Simulation summary

BaSrTi2O6 in Imm2 by r2SCANh → calculated smallest direct gap 3.245 eV; vs lab value: BaSrTi2O6 (alloy, Pm-3m): smallest direct gap = 3.96 eV (film, optical transmittance)